Calculated properties

| Formula | Symmetry | System | Functional | Calculated smallest direct gap [eV] | observed |
|---|---|---|---|---|---|
| In2GaAs3 (11-20) | P3m1 | film thickness 10.7 Å | DFT-r2SCAN | 1.070 | - |
| wurtzite indium monophosphide (10-10) | P63mc | film thickness 3.6 Å | DFT-PBE | 1.698 | InP (P63mc): band gap = 1.42 eV (nanostructure, 300 K, photoluminescence) |
| MgHgZnTe3 (11-20) | P3m1 | film thickness 9.0 Å | DFT-HSE06 | 2.192 | - |
| CsKPtCl3Br3 | R3m | - | HSEsol | 2.736 | - |
| Sn3S2Se4 | C2/m | two-dimensional crystal, layer number N = 1 | PBE+rVV10L | 0.780 | - |
| Hf2ZrTiS8 | P2/m | two-dimensional crystal, layer number N = 1 | DFT-HSE06 | 1.584 | - |
| rock-salt rubidium hydride (110) | Fm-3m | film thickness 8.4 Å | DFT-PBE | 2.715 | bulk RbH (Fm-3m): band gap = 4.91 eV (powder, optical transmission) |
| CoAlO3 (0001) | R-3 | film thickness 8.6 Å | TPSS | 1.665 | - |